Simulation summary

chalcopyrite BeCN2 by HSE06 -> theoretical density 3.383 g cm⁻³, mean NN distance 1.532 Å, a-axis lattice constant 3.733 Å, c-axis length 6.910 Å, average distance from the C site to its 4 nearest neighbors 1.481 Å
Ge2N4Si in Imma, No. 74, -2.25% biaxial strain in the (001) plane by HSE06 -> theoretical E_g 3.6 eV
AgHg2InS4 in I-42m, No. 121, +3% uniaxial strain along [001] by PET-MAD-S 1.6 (machine-learned potential) -> lowest optical phonon frequency at Γ (imaginary shown as negative) 16.59 cm^-1
GaTiZr2 in P4/mmm, No. 123, on the lattice of Zr2TiSn by PBEsol (remark: doubtful) -> average Fermi velocity 2.336 10⁵ m/s
S6Sn2Zr in R-3, No. 148, on the lattice of ZrSn2Se6 by optB88-vdW -> theoretical minimum vertical band gap 0.690 eV
STe4Zn5 in Imm2, No. 44 by mBJ -> theoretical minimum vertical band gap 2.195 eV
CrFeNb6V4 in C2/m, No. 12 by PBEsol -> B_0 199 GPa
Ge2N2O in Cmc21 by PBEsol -> lowest optical phonon frequency at Γ (imaginary shown as negative) 136.3 cm^-1, mean high-frequency relative permittivity 4.158, orientationally averaged refractive index in the long-wavelength limit 2.039; vs measured: Ge2N2O (phase not stated): refractive index 1.8 (film, GeO2 layer nitrided by long ammonia anneal)
alpha-As2Te3 in C2/m, -4.5% uniaxial strain along [001], other dimensions held by r²SCAN+D3(BJ) -> lowest optical phonon frequency at Γ (imaginary shown as negative) 45.15 cm^-1
AuMoZr2 in Fm-3m, No. 225 by HSE06 -> ΔH_f -0.2 eV atom⁻¹
As4MgSi2Zn in Pc, No. 7 by PBEsol -> v_t (polycrystal) 2.832 km/s, Debye characteristic temperature from elastic data 333.9 K
Bi3InS6 in R3m, No. 160 by HSE06+D3(BJ) -> theoretical E_g 1.3 eV
BaCu2O2 in I41/amd by PET-OMAD-S (machine-learned potential) -> volume per atom 16 Å3/atom; vs measured: volume 16.48 Å³/atom (diffraction)
CuRu2Y3 in P4/mmm, No. 123 by PBEsol+DMFT -> maximum long-time d-shell magnetic moment in the paramagnetic phase 0.069 Bohr magnetons, largest unscreened (instantaneous) d-shell local moment 1.449 Bohr magnetons, QP mass enhancement 1.078
Ge2Si3Sn5 in Imm2, No. 44, -0.8% biaxial strain in the (100) plane by MACE-MPA-0 (machine-learned potential) -> lowest optical phonon frequency at Γ (imaginary shown as negative) 26.83 cm^-1
scheelite SrWO4 in I41/a, +1.6% uniaxial strain along [110] by SCAN0 -> theoretical E_g 7.1 eV
MgSc2Ga in Fm-3m by r2SCAN -> volume per atom 20 Å3/atom
InOSc3 in Pmmm, No. 47 by PBEsol -> bulk resistivity at room temperature 27 μΩ-cm
Al3GaN5Y in Imm2, No. 44 by PBE0 -> theoretical E_g 3.9 eV
SrCa3S4 in Cmmm by r2SCAN -> mean high-frequency relative permittivity 4.512, orientationally averaged refractive index in the long-wavelength limit 2.124
AgZn3 in Cmmm, No. 65 by r2SCAN -> λ_ep 0.441, average distance an electron travels between collisions at 300 K 15.37 nm; vs measured: Ag0.25Zn0.75 (alloy, P63/mmc): electron–phonon coupling constant 0.312
CGaTi2 in R3m, No. 160 by r2SCAN -> basal-plane ρλ 13.01 10⁻¹⁶ Ω m², bulk resistivity × MFP, c direction 125.4 10⁻¹⁶ Ω m²
Hg3SeSnTe3 in P4/mmm, No. 123 by PBEsol (remark: without LO-TO splitting) -> highest-frequency Γ mode without LO–TO splitting 142 cm^-1
RuZr4 in I4/m, No. 87 by HSE06 -> volume per atom 21 Å3/atom
O8P2SrZr in C2/m, No. 12 by r²SCAN+D3(BJ) -> theoretical E_g 4.7 eV
AlNb2W in P4/mmm, No. 123 by PBEsol -> B_0 191 GPa
Al2Cu3Mo3 in P-4m2, No. 115 by HSE06 -> theoretical E_g 0.0 eV
Hf2Se8TiZr in C2/m, No. 12 by rVV10 -> volume per atom 25 Å3/atom
MgSc3O in Pm-3m, +1.5% shear strain between [110] and [001] by HSE12 -> theoretical E_g 0.0 eV
HfZrGe in P4/nmm by PET-OMAD-S (machine-learned potential) -> volume per atom 19 Å3/atom
MgSiO3 in R3c by r2SCAN -> B_0 246 GPa; vs measured: MgSiO3 (orthorhombic perovskite, Pnma): bulk modulus 254 GPa
CdGeLi2Se2Te2 in Fmm2, No. 42, +2% biaxial strain in the (010) plane by HSE06 (remark: without LO-TO splitting) -> highest-frequency Γ mode without LO–TO splitting 331 cm^-1